1. Sc₄ZrN₂ (P6₃/mmc): DFT (r2SCAN) computed band gap Eg 0.0 eV
2. TiV₂O₆ (I4/mmm): r2SCAN+U computed band gap Eg 0.3 eV
3. MgCdS₂ (Pna2₁): hybrid DFT (HSE06) computed band gap Eg 3.4 eV
4. Li₂MnF₃ (P4/mmm): hybrid DFT (HSE06) computed band gap Eg 1.0 eV
5. Sb2Se2S (Pnma): G0W0 with spin-orbit coupling computed band gap Eg 1.5 eV; vs expt.: Sb2Se2S (alloy, Pnma): band gap 1.25 eV (nanostructure, optical absorption)
6. Li3MnSiO4(O2) (P21/m): hybrid DFT (HSE06) computed band gap Eg 2.3 eV
7. MgVSiO4 (Imma): DFT (r2SCAN) computed band gap Eg 2.6 eV
8. Ta3Ni2Ga (P-3m1): DFT (r2SCAN) computed band gap Eg 0.0 eV
9. AlGeSe (P-3m1): an optimally tuned hybrid with spin-orbit coupling computed band gap Eg 1.2 eV
10. AgAuO·H₂O (P1): r2SCAN+rVV10 computed band gap Eg 0.0 eV
11. Li₂FeCrO₄ (I-4m2): r2SCAN+U computed band gap Eg 2.4 eV
12. IrAsS₃ (P2₁/c): r2SCAN+rVV10 computed band gap Eg 1.0 eV
13. Ti₂W₂C₃ (R-3m): DFT (r2SCAN) computed band gap Eg 0.0 eV
14. Cs₁₂BaI₁₄ (R-3): hybrid DFT (HSE06) computed band gap Eg 4.7 eV
15. NbO₂F (Imma): DFT (r2SCAN) computed band gap Eg 2.4 eV; vs expt.: NbO2F (alloy, Pm-3m): band gap 3.29 eV (UV-vis diffuse reflectance)
16. Be2NH (R-3m): SCAN computed band gap Eg 4.1 eV
17. NiFe2O4 (C2/m): hybrid DFT (HSE06) computed band gap Eg 2.5 eV
18. RuNF₂ (P2₁/c): r2SCAN+rVV10 computed band gap Eg 0.0 eV
19. Nd(CO₃)₂ (C2/c): DFT (r2SCAN) (remark: 4f levels left out) computed band gap Eg 0.0 eV
20. HgGe2Bi2 (P-3m1): r2SCAN+rVV10 computed band gap Eg 0.0 eV
21. Co2O(PO4) (P4122): hybrid DFT (HSE06) computed band gap Eg 1.8 eV
22. SrIn2ZrN4 (P3m1): DFT (r2SCAN) computed band gap Eg 0.0 eV
23. Te₂SO₃ (Pmn2₁): r2SCAN+rVV10 computed band gap Eg 2.2 eV
24. Li₂HgCdBi₂ (P2₁/m): r2SCAN+D4 computed band gap Eg 0.0 eV
25. RbAu (P6₃/mmc): DFT (r2SCAN) computed band gap Eg 2.3 eV
26. Ba₄LaNi₃O₁₂ (R-3m): DFT (r2SCAN) computed band gap Eg 0.0 eV
27. AuSe (P4₂/mmc), nonmagnetic calculation: r2SCAN+rVV10 computed band gap Eg 0.0 eV; vs expt.: AuSe (β, C2/m): band gap 0.7 eV (bulk)
28. LiSnPS (Pca2₁): hybrid DFT (HSE06) computed band gap Eg 2.7 eV
29. Pb₂SbBr (R-3m): HSEsol computed band gap Eg 0.0 eV
30. Sn2GeSi (Cm): DFT (r2SCAN) computed band gap Eg 0.3 eV
31. LuMnSiO₅ (C2/c): hybrid DFT (HSE06) computed band gap Eg 3.6 eV
32. Rb₂K₄CdP₂Te (R-3m): hybrid DFT (HSE06) computed band gap Eg 1.5 eV